We ran HSE06 on TiMo2Ru (space group I4/mmm, no. 139) (keeping the TiTa2Ru lattice) and found that its DOS within ~0.2 eV of EF is 0.350 states/eV per atom.

When HfTiO6 (space group Pm) is calculated with LDA (remark: doubtful: it includes the strain energy of another functional's geometry), the formation energy per atom is -2.68 eV/atom.

When KNa4I5 (space group R-3m, no. 166) is calculated with LDA, the hole eff. mass (directional harmonic avg.) is 0.769 m_e.

In experiments on KRh2P2 (I4/mmm), the volume is 19.59 Å³/atom (diffraction). When KRh2P2 (space group I4/mmm, no. 139) is calculated with BEEF-vdW, the volume is 20.7 Å3/atom.

We ran optB86b-vdW on Ge5SSeTe3 (space group Cm, no. 8) and found that its volume is 25.2 Å3/atom.

We ran r2SCAN on CrIr3 (space group Pm-3m, no. 221) and found that its DOS within ~0.4 eV of EF is 0.687 states/eV per atom, its spin polarization ratio near the Fermi energy is 36.35 % and its maximum site-projected spin moment is 2.381 μB.

When CuNbO3 (space group C2/m) (-2% biaxial strain in the (001) plane) is calculated with HSE06, the lowest Γ-point phonon frequency excluding acoustic modes (imaginary reported as negative) is 43.88 cm⁻¹.

When LaCuGa (space group C2/m, no. 12) is calculated with r2SCAN, the volume is 21.5 Å3/atom.

When Ca2HfZrSbP3 (space group Pm, no. 6) (P = 2 GPa) is calculated with r2SCAN, the maximum first-shell bond length around hafnium is 2.864 Å and the volume strain εV is -2.452 %.

When ZrN (space group P-62m) (+2.4% biaxial strain in the (0001) plane, other dimensions held) is calculated with r2SCAN, the mean NN distance is 2.250 Å, the minimum distance from Zr to its nearest neighbors is 2.227 Å and the maximum first-shell bond length around zirconium is 2.296 Å.

We ran GW (G₀W₀@HSE06) on PdPbF6 (space group R-3, no. 148) (biaxially strained by +2% in the (0001) plane, cell otherwise fixed) and found that its calculated E_gap is 5.32 eV.

We ran PBEsol on KCuCl2 (space group I-42d, no. 122) (biaxially strained by +1.5% in the (001) plane, cell otherwise fixed) and found that its strain energy per atom is 2.502 meV/atom and its mean in-plane stress σ∥ (positive = tensile) is 1.090 GPa.

As measured, unstrained Mn2CoGa (F-43m) has a band gap of 0 eV (metallic, no gap). When Mn2CoGa (space group F-43m, no. 216) ((111)-plane biaxial strain: +0.8%) is calculated with LAK, the calculated E_gap is 0.00 eV.

We ran PBEsol on BeSiBiSb (space group Cc) and found that its bulk modulus is 57 GPa.

When TeSe3O (space group P1) (-1% biaxial strain in the (010) plane) is calculated with HSE06 (remark: doubtful: two programs disagree under PBEsol), the maximum first-shell bond length around tellurium is 2.657 Å.

We ran PBEsol on Al4N3P (space group P-43m) and found that its formation energy per atom is -1.00 eV/atom.

When Fe2Ga (space group I4/mcm, no. 140) is calculated with r2SCAN+rVV10, the DOS within ~0.2 eV of EF is 0.373 states/eV per atom, the spin polarization ratio near the Fermi energy is -43.68 % and the maximum site-projected spin moment is 2.776 μB.

We ran r2SCAN on CuInSn (space group P6_3mc, no. 186) and found that its formation energy per atom is 0.07 eV/atom.

We ran MACE-MPA-0 (machine-learned potential) on Mg3IrNi2In3 (space group P-62m, no. 189) and found that its VRH shear modulus G is 32.50 GPa, its Young's modulus (Voigt–Reuss–Hill average) is 85.39 GPa, its elastic stiffness coefficient c11 is 135.3 GPa, its elastic stiffness coefficient c12 is 60.91 GPa, its elastic stiffness coefficient c13 is 54.02 GPa and its elastic stiffness coefficient c33 is 93.07 GPa.

When Hg4ZnS3Se2 (space group R3m) (on the lattice of Cd4ZnS3Se2) is calculated with HSE06, the calculated smallest valence-to-conduction band gap at the same k-point is 0.336 eV.

We ran PBEsol on PdRuF6 (space group R-3) (+0.5% biaxial strain in the (0001) plane) (remark: doubtful: two programs disagree under PBEsol) and found that its DOS within ~0.2 eV of EF is 0.767 states/eV per atom.

When Fe2Co3Ge (space group P-3m1) (-2% uniaxial strain along [0001]) is calculated with MS-PBEl, the DOS within ~0.2 eV of EF is 0.398 states/eV per atom, the spin polarization ratio near the Fermi energy is -16.56 % and the maximum site-projected spin moment is 2.981 μB.

When Ti4InSiC2 (space group P-6m2, no. 187) is calculated with rSCAN, the DOS within ~0.2 eV of EF is 0.393 states/eV per atom.

We ran mBEEF on GePb4C (space group Cm, no. 8) and found that its DOS within ~0.2 eV of EF is 0.317 states/eV per atom.